Simulation summary

[RPBE] wurtzite gallium phosphide, -1% equibiaxial strain in (0001) (remark: doubtful): electron effective mass m* = 0.19 m_e; vs lab value: GaP (F-43m): electron mass = 0.25 m_e (n-type, cyclotron mass, B along [100], pulsed-field cyclotron resonance)
[PET-OMAD-S (machine-learned potential)] CdPbSeTe in P3m1: formation energy = -0.3 eV/atom
[r²SCAN] Ge2SSe in Pmn21: orientationally averaged effective hole mass (harmonic average) = 0.297 m_e
[PBE] La2Ru2I in P63/mmc: calculated E_gap = 0.0 eV
[r²SCAN] ordered GaSb0.5As0.5 in Pmn21: crystallographic density Dx = 5.429 g/cc, ⟨dNN⟩ = 2.500 Å, a = 4.182 Å, lattice constant b = 8.367 Å, lattice constant c = 5.876 Å, average of the 4 shortest interatomic distances from the Sb site = 2.634 Å
[LAK] CeZrNi4 in F-43m, +2% uniaxial strain along [111]: average DOS within approximately ±0.2 eV of the Fermi level = 1.312 states/eV per atom
[PBEsol] BaGa2H2 in P-3m1 (remark: without LO-TO splitting): ω_max(Γ) = 1397 cm-1
[PBEsol] PdCoSi4 in R-3m: average volume per atom = 14 Å³ per atom
[PBE+D4] CuAu-ordered Al0.5Ga0.5As in P-4m2 (remark: without LO-TO splitting): ω_max(Γ) = 374 cm-1
[PBEsol] La3Mn3Al2C2 in P-4m2, 4 GPa: average DOS within approximately ±0.2 eV of the Fermi level = 0.774 states/eV per atom, spin polarization P close to the Fermi level = 19.75 %, maximum local spin moment = 2.608 μB
[CHGNet 0.3.0+D3(BJ) (machine-learned potential)] ordered W0.75Mo0.25S2 in P-6m2, -4.5% equibiaxial strain in (0001): average volume per atom = 17 Å³ per atom
[PBE] ZnZr2NiIn in Cmmm, with the lattice vectors of LiZr2NiIn: ⟨dNN⟩ = 2.632 Å, average of the 9 shortest interatomic distances from the Zn site = 2.840 Å
[MACE-MPA-0 (machine-learned potential)] Sr2AlTaO6 (strontium aluminum tantalate) in P4/mmm: formation energy = -3.2 eV/atom
[r²SCAN+D3(BJ)] Janus SnSSe in P3m1, -1.2% equibiaxial strain in (0001): calculated direct gap Eg,dir = 1.750 eV
[EAM (force field)] CoPd2Au2Cu in Pm, -2% equibiaxial strain in (001): average volume per atom = 14 Å³ per atom
[SevenNet-l3i5 (machine-learned potential)] Pd5NiGe3 in Amm2: minimum optical phonon frequency ω_min at the Γ point (imaginary modes negative) = 33.22 cm-1
[PBE] ordered Ga0.5Al0.5 in P-3m1, +1.2% equibiaxial strain in (0001): strain perpendicular to the (0001) plane = -0.684 %
[SevenNet-l3i5 (machine-learned potential)] ZrNb3O8 in Cm: minimum optical phonon frequency ω_min at the Γ point (imaginary modes negative) = 48.94 cm-1
[PBEsol] Fe15Co in Pm-3m: average DOS within approximately ±0.4 eV of the Fermi level = 0.841 states/eV per atom, spin polarization P close to the Fermi level = 26.30 %, maximum local spin moment = 2.330 μB
[optB86b-vdW] Na4VSiF12 in R-3m (remark: doubtful): average DOS within approximately ±0.4 eV of the Fermi level = 0.208 states/eV per atom, spin polarization P close to the Fermi level = 99.34 %
[PBEsol] Hf5Si4N in R-3m: average volume per atom = 17 Å³ per atom
[PBE] Mg4As2O9 in P-3, ordered, space group P-3, 25% unlike pairs: crystallographic density Dx = 3.484 g/cc, ⟨dNN⟩ = 1.905 Å, a = 5.044 Å, lattice constant c = 16.91 Å
[optB88-vdW] CaYScTe2Se2 in P2/m: calculated E_gap = 0.6 eV
[SevenNet-0 (machine-learned potential)] ZrSn3C4 in P-43m: average volume per atom = 16 Å³ per atom
[PBE] Pb3HgSe4 in R-3m: average volume per atom = 29 Å³ per atom
[r²SCAN+D3(BJ)-ATM] BaSnP2O8 in C2/m, uniaxially strained by +0.8% along [001]: strain energy Es = 0.313 meV/atom, σ (uniaxial, tension positive) = 0.898 GPa
[revTPSS] Li2TiTeO6 in R3, on the lattice of Li2ZrTeO6: calculated direct gap Eg,dir = 2.495 eV; vs lab value: unstrained Li2TiTeO6 (Pnn2): band gap = 3.67 eV
[PBEsol] NbWTe4, atomically thin sheet, uniaxially strained in-plane by +1.5%, normal to a shortest lattice vector: in-plane strain perpendicular to the loading direction = -0.463 %
[LDA] ordered PdGe0.5Si0.5 in P21: calculated E_gap = 0.0 eV
[MACE-MPA-0 (machine-learned potential)] TlGaPAs in Pmm2, +1.5% equibiaxial strain in (001): strain energy Es = 1.991 meV/atom, average in-plane normal stress (+ tensile, − compressive) = 0.807 GPa
[PET-OMat-S (machine-learned potential)] Pt3Cd3SnSb in Pm: average volume per atom = 21 Å³ per atom
[LDA] 4H-germanium carbide, -2% equibiaxial strain in (0001): minimum optical phonon frequency ω_min at the Γ point (imaginary modes negative) = 124.7 cm-1